Simulation summary

At the PBEsol level, a neutral vacancy on the sulfur sublattice in PbSnSSe (Pmm2) (relative to the pure elements, supercell of 32 atoms) shows a formation enthalpy of 1.82 eV.
At the PBEsol level, a 2D sheet of PbSnS2 shows a lattice constant a of 4.111 angstrom, an average nearest-neighbor distance of 2.596 angstrom, a vertical distance between the top and bottom atoms of 2.843 angstrom and a mean nearest-neighbour (NN) separation for sulfur of 2.596 angstrom.
At the r2SCAN level, cadmium on the gallium site (next to 1 Ga and 3 Te) in a sheet of ordered GaTe0.5Se0.5 (x_Cd = 12.5%) (remark: doubtful) shows an E_vac − EF of 5.74 eV.
At the WC level, an ordered W0.25Mo0.75(010) slab (Cmmm) (11.1-Å-thick slab) shows an E_vac − EF of 4.29 eV.
At the rVV10 level, a sheet of ZrTiP2Cl2 (Pm) (3 layers) (remark: doubtful) shows a CBM depth below vacuum of 5.58 eV.
According to r2SCAN+SOC, V substituting for Mo in Ti2MoSi6 (C222) (1 in 4) (remark: doubtful: it includes the strain energy of another functional's geometry) has an energy of substitution of 0.12 eV.
According to PBE, a dirubidium trisulfide(100) slab (Cmc21) (3.7-Å-thick slab) has an ionisation energy of 4.49 eV.
According to r2SCAN+D3(BJ), beta-gallium monosulfide (P63/mmc) has an atomic volume of 21.6 Å3/atom. In experiments on it, the volume is 21.57 Å³/atom (diffraction).